Simulation summary

ZnCdC2O6 in R-3; PET-OMAD-S (machine-learned potential); Hill shear modulus 43.12 GPa; Hill-averaged Young's modulus 114.9 GPa; maximum phonon frequency at Γ (simulation cell) 1383 cm^-1; ΔH_mix relative to CdCO3 (R-3c) and ZnCO3 (R-3c) -0.529 meV per atom; Hill-averaged Poisson ratio 0.332; polycrystalline longitudinal elastic wave velocity v_l 5.981 km s⁻¹
K4Cl3F in Pm-3m; DFT (PBE); Hill shear modulus 10.13 GPa; Hill-averaged Young's modulus 25.53 GPa; maximum phonon frequency at Γ (simulation cell) 165.5 cm^-1; Hill-averaged Poisson ratio 0.261; polycrystalline longitudinal elastic wave velocity v_l 4.013 km s⁻¹; isotropic aggregate V_S 2.283 km s⁻¹
Cd3Pb in Pm-3m; DFT (PBEsol); Hill shear modulus 9.76 GPa; Hill-averaged Young's modulus 27.58 GPa; maximum phonon frequency at Γ (simulation cell) 106.8 cm^-1; Hill-averaged Poisson ratio 0.413; polycrystalline longitudinal elastic wave velocity v_l 2.630 km s⁻¹; isotropic aggregate V_S 1.013 km s⁻¹
AlB2-type LuB2 in P6/mmm; PET-OMAD-S (machine-learned potential); Hill shear modulus 135.2 GPa; Hill-averaged Young's modulus 323.6 GPa; second-order elastic constant C11 406.8 GPa; second-order elastic constant C12 51.62 GPa; second-order elastic constant C13 122.8 GPa; second-order elastic constant C33 224.3 GPa
wurtzite InSb in P63mc, started as wurtzite; PET-OMAD-S (machine-learned potential); Hill shear modulus 19.20 GPa; Hill-averaged Young's modulus 50.46 GPa; ΔE relative to the ZB phase 4.25 meV per atom; Hill-averaged Poisson ratio 0.314; Vickers hardness predicted by an empirical model 2.899 GPa; polycrystalline longitudinal elastic wave velocity v_l 3.533 km s⁻¹ [measured: InSb (F-43m): Poisson's ratio = 0.298 (isotropic average of measured elastic constants), longitudinal speed of sound = 3.7 km/s; InSb (zincblende, F-43m): shear modulus = 24.2 GPa (isotropic polycrystal average), Young's modulus = 61.9 GPa (isotropic polycrystal average), Knoop hardness = 223 kgf/mm², or 2.19 GPa (300 K)]
CSi5 in I-4m2; DFT (PBEsol); Hill shear modulus 69.25 GPa; Hill-averaged Young's modulus 172.9 GPa; second-order elastic constant C11 197.3 GPa; second-order elastic constant C12 63.44 GPa; second-order elastic constant C13 77.28 GPa; second-order elastic constant C33 200.1 GPa
AlBP2 in R3m; DFT (PBEsol); Hill shear modulus 71.72 GPa; Hill-averaged Young's modulus 176.2 GPa; second-order elastic constant C11 197.1 GPa; second-order elastic constant C12 48.12 GPa; second-order elastic constant C13 53.02 GPa
Sc2InAlN4 in R-3m; DFT (PBEsol); Hill shear modulus 123.7 GPa; Hill-averaged Young's modulus 311.0 GPa; second-order elastic constant C11 407.6 GPa; second-order elastic constant C12 134.2 GPa; second-order elastic constant C13 102.9 GPa
rock-salt YN in Fm-3m; DFT (PBEsol); Hill shear modulus 128.4 GPa; Hill-averaged Young's modulus 308.1 GPa; second-order elastic constant C11 347.7 GPa; second-order elastic constant C12 82.62 GPa; second-order elastic constant C44 125.7 GPa; Hill-averaged Poisson ratio 0.200
Li4Zn4As3P in P-43m; PET-OMAD-S (machine-learned potential); Hill shear modulus 44.04 GPa; Hill-averaged Young's modulus 106.5 GPa; maximum phonon frequency at Γ (simulation cell) 380.2 cm^-1; ΔH_mix relative to LiZnP (F-43m) and LiZnAs (F-43m) 3.407 meV per atom; Hill-averaged Poisson ratio 0.209; polycrystalline longitudinal elastic wave velocity v_l 5.117 km s⁻¹
RuNiSi2 in P4/mmm; PET-OMat-S (machine-learned potential); Hill shear modulus 65.85 GPa; Hill-averaged Young's modulus 178.7 GPa; second-order elastic constant C11 298.6 GPa; second-order elastic constant C12 141.9 GPa; second-order elastic constant C13 173.9 GPa; second-order elastic constant C33 302.2 GPa
Heusler TiNi2Sn; PET-OMAD-S (machine-learned potential); Hill shear modulus 39.71 GPa; Hill-averaged Young's modulus 110.0 GPa; second-order elastic constant C11 180.1 GPa; second-order elastic constant C12 149.3 GPa; second-order elastic constant C44 73.26 GPa; Hill-averaged Poisson ratio 0.385
Al4As3P in P-43m; PET-OMat-S (machine-learned potential); Hill shear modulus 41.16 GPa; Hill-averaged Young's modulus 103.4 GPa; maximum phonon frequency at Γ (simulation cell) 385.6 cm^-1; ΔH_mix relative to AlP (F-43m) and AlAs (F-43m) 4.990 meV per atom; Hill-averaged Poisson ratio 0.256; Vickers hardness predicted by an empirical model 6.215 GPa
TiRh3 in Pm-3m; PET-OMAD-S (machine-learned potential); Hill shear modulus 130.9 GPa; Hill-averaged Young's modulus 330.9 GPa; second-order elastic constant C11 349.0 GPa; second-order elastic constant C12 175.6 GPa; second-order elastic constant C44 172.6 GPa; Hill-averaged Poisson ratio 0.264
hexagonal CdS; DFT (PBEsol); Hill shear modulus 17.34 GPa; Hill-averaged Young's modulus 47.56 GPa; second-order elastic constant C11 86.06 GPa; second-order elastic constant C12 52.58 GPa; second-order elastic constant C13 45.48 GPa [measured: shear modulus = 15 GPa (hexagonal, 293 K, polycrystal average from single-crystal data), Young's modulus = 41 GPa (polycrystal, 298 K), C11 = 90.7 GPa, C12 = 52.08 GPa (hexagonal, single crystal, 298 K), C13 = 45.67 GPa (hexagonal, single crystal, 298 K)]
Cu2InScO4 in R-3m; PET-OMat-S+D3(BJ) (machine-learned potential); Hill shear modulus 38.82 GPa; Hill-averaged Young's modulus 106.2 GPa; second-order elastic constant C11 186.9 GPa; second-order elastic constant C12 71.06 GPa; second-order elastic constant C13 101.3 GPa; second-order elastic constant C33 347.7 GPa
cubic Mg2Si, -1.6% biaxial strain in the (001) plane; DFT (PBEsol); Hill shear modulus 49.22 GPa; Hill-averaged Young's modulus 117.1 GPa; strain energy 5.010 meV per atom; average in-plane stress (tensile positive) -2.277 GPa; polycrystalline longitudinal elastic wave velocity v_l 7.876 km s⁻¹; isotropic aggregate V_S 4.877 km s⁻¹ [measured: unstrained Mg2Si (Fm-3m): shear modulus = 47.6 GPa (Voigt average from measured stiffnesses), Young's modulus = 117.7 GPa]
Sn4TeSe3 in Pm-3m; DFT (PBEsol); Hill shear modulus 28.91 GPa; Hill-averaged Young's modulus 73.82 GPa; maximum phonon frequency at Γ (simulation cell) 117.3 cm^-1; Hill-averaged Poisson ratio 0.277; polycrystalline longitudinal elastic wave velocity v_l 3.842 km s⁻¹; isotropic aggregate V_S 2.135 km s⁻¹
Cu3In2GaO6 in C2/m; PET-OMAD-S (machine-learned potential); Hill shear modulus 45.56 GPa; Hill-averaged Young's modulus 123.4 GPa; maximum phonon frequency at Γ (simulation cell) 668.0 cm^-1; ΔH_mix relative to CuGaO2 (R-3m) and CuInO2 (R-3m) 11.51 meV per atom; Hill-averaged Poisson ratio 0.355; polycrystalline longitudinal elastic wave velocity v_l 5.623 km s⁻¹
zinc-blende HgTe; DFT (PBEsol); Hill shear modulus 14.26 GPa; Hill-averaged Young's modulus 38.42 GPa; second-order elastic constant C11 52.56 GPa; second-order elastic constant C12 36.56 GPa; second-order elastic constant C44 21.00 GPa; Hill-averaged Poisson ratio 0.347 [measured: shear modulus = 14.7 GPa, Young's modulus = 39.4 GPa (290 K, Hill average from single-crystal stiffnesses), C11 = 54.1 GPa (300 K), C12 = 38.1 GPa (zincblende, 290 K), C44 = 21.2 GPa (cubic), Poisson's ratio = 0.344 (isotropic average of measured elastic constants)]
LaScO3 in P-6m2; PET-OMat-S (machine-learned potential); Hill shear modulus 34.01 GPa; Hill-averaged Young's modulus 92.33 GPa; second-order elastic constant C11 150.9 GPa; second-order elastic constant C12 96.53 GPa; second-order elastic constant C13 44.07 GPa; second-order elastic constant C33 317.1 GPa
CrB-type CaSi; PET-OMAD-S (machine-learned potential); Hill shear modulus 41.01 GPa; Hill-averaged Young's modulus 98.13 GPa; Hill-averaged Poisson ratio 0.197; polycrystalline longitudinal elastic wave velocity v_l 6.644 km s⁻¹; isotropic aggregate V_S 4.083 km s⁻¹; θ_D from the mean sound velocity 471.7 K
rock-salt ScP in Fm-3m; DFT (PBEsol); Hill shear modulus 68.18 GPa; Hill-averaged Young's modulus 167.9 GPa; second-order elastic constant C11 241.8 GPa; second-order elastic constant C12 35.28 GPa; second-order elastic constant C44 51.34 GPa; maximum phonon frequency at Γ (simulation cell) 331.3 cm^-1
MgGeS3 in R-3; PET-OMAD-S (machine-learned potential); Hill shear modulus 32.25 GPa; Hill-averaged Young's modulus 84.69 GPa; second-order elastic constant C11 131.8 GPa; second-order elastic constant C12 61.20 GPa; second-order elastic constant C13 46.38 GPa; second-order elastic constant C33 113.0 GPa
Ba2TeS in P4/mmm; DFT (PBEsol); Hill shear modulus 21.04 GPa; Hill-averaged Young's modulus 53.14 GPa; maximum phonon frequency at Γ (simulation cell) 135.1 cm^-1; ΔH_mix relative to BaS (Fm-3m) and BaTe (Fm-3m) 89.55 meV per atom; Hill-averaged Poisson ratio 0.263; polycrystalline longitudinal elastic wave velocity v_l 3.670 km s⁻¹
InAlN2 in R-3m; DFT (PBEsol); Hill shear modulus 134.7 GPa; Hill-averaged Young's modulus 334.2 GPa; second-order elastic constant C11 411.4 GPa; second-order elastic constant C12 133.4 GPa; second-order elastic constant C13 93.28 GPa
tetragonal SrWO4; DFT (PBEsol); Hill shear modulus 31.78 GPa; Hill-averaged Young's modulus 83.05 GPa; second-order elastic constant C11 119.9 GPa; second-order elastic constant C12 64.72 GPa; second-order elastic constant C13 44.21 GPa; second-order elastic constant C33 104.2 GPa
HfPtSi in F-43m; SevenNet-l3i5 (machine-learned potential); Hill shear modulus 34.38 GPa; Hill-averaged Young's modulus 95.73 GPa; second-order elastic constant C11 187.0 GPa; second-order elastic constant C12 128.6 GPa; second-order elastic constant C44 38.33 GPa; Hill-averaged Poisson ratio 0.392
Sn3PbSe4 in Pm-3m; PET-OMAD-S (machine-learned potential); Hill shear modulus 21.84 GPa; Hill-averaged Young's modulus 56.97 GPa; maximum phonon frequency at Γ (simulation cell) 101.3 cm^-1; ΔH_mix relative to PbSe (Fm-3m) and SnSe (Fm-3m) 3.383 meV per atom; Hill-averaged Poisson ratio 0.304; polycrystalline longitudinal elastic wave velocity v_l 3.380 km s⁻¹
Hf3TaC4 in Pm-3m; PET-OMAD-S (machine-learned potential); Hill shear modulus 171.6 GPa; Hill-averaged Young's modulus 420.1 GPa; maximum phonon frequency at Γ (simulation cell) 593.6 cm^-1; ΔH_mix relative to TaC (Fm-3m) and HfC (Fm-3m) -36.41 meV per atom; Hill-averaged Poisson ratio 0.224; polycrystalline longitudinal elastic wave velocity v_l 6.003 km s⁻¹
TaNbRu2 in P4/mmm; MACE-MPA-0 (machine-learned potential); Hill shear modulus 65.35 GPa; Hill-averaged Young's modulus 177.0 GPa; second-order elastic constant C11 324.1 GPa; second-order elastic constant C12 121.7 GPa; second-order elastic constant C13 143.0 GPa; second-order elastic constant C33 360.4 GPa
Hf2TiB6 in R-3m; PET-OMAD-S (machine-learned potential); Hill shear modulus 217.4 GPa; Hill-averaged Young's modulus 497.1 GPa; maximum phonon frequency at Γ (simulation cell) 820.7 cm^-1; ΔH_mix relative to TiB2 (P6/mmm) and HfB2 (P6/mmm) 19.25 meV per atom; Hill-averaged Poisson ratio 0.143; polycrystalline longitudinal elastic wave velocity v_l 7.500 km s⁻¹